DFT results

| compound | symmetry | system | measured | method | result |
|---|---|---|---|---|---|
| Mg2Cd3Se3Te2 | R3m | (11-20) surface, 4.4 Å film | - | HISS | calculated E<sub>g</sub>^dir 3.412 eV |
| Cs2Se | Fdd2 | - | - | HSE06 | calculated E<sub>g</sub>^dir 3.134 eV |
| Hg<sub>3</sub>BeTe<sub>4</sub> | #121 | (100) surface plane, 6.3-Å-thick slab | - | PBEsol | calculated E<sub>g</sub>^dir 1.009 eV |
| PbF<sub>3</sub> | - | film with its surfaces parallel to the (001) planes, around 9 angstroms thick, outermost fluorine swapped out for chlorine | - | HSE06 | calculated E<sub>g</sub>^dir 3.805 eV |
| SnGa<sub>2</sub>Te | #122 | (110) surface plane, 8.7-Å-thick slab | - | HISS+SOC | calculated E<sub>g</sub>^dir 1.374 eV |
| Ba2MgAsSb | Cmc21 | - | - | HISS+SOC | calculated E<sub>g</sub>^dir 1.809 eV; directional harmonic mean hole mass ⟨1/m<sub>h</sub>*⟩⁻¹ 0.324 m_0 |
| PtPS | #198 | (001) surface plane, 11.6-Å-thick slab | - | r²SCAN+D3(BJ) | calculated E<sub>g</sub>^dir 0.362 eV |
| Sr<sub>3</sub>AsSb | #59 | (100) surface plane, 4.7-Å-thick slab | - | HSE06 | calculated E<sub>g</sub>^dir 0.504 eV |
| bismuth niobate (BiNbO<sub>4</sub>) | #15 | - | BiNbO4 (P-1): band gap = 3.36 eV (powder, diffuse reflectance) | r2SCAN | calculated E<sub>g</sub>^dir 3.041 eV |
| In<sub>3</sub>BiSb<sub>2</sub>Te<sub>9</sub> | #8 | 2D slab, 2 ML | - | HSE12s | calculated E<sub>g</sub>^dir 0.711 eV |
| PbY<sub>2</sub>Te<sub>4</sub> | #12 | (001) surface plane, 13.6-Å-thick slab | - | HSE12+SOC | calculated E<sub>g</sub>^dir 1.132 eV |
| BeCsF<sub>3</sub> | #19 | - | - | HISS | calculated E<sub>g</sub>^dir 10.07 eV |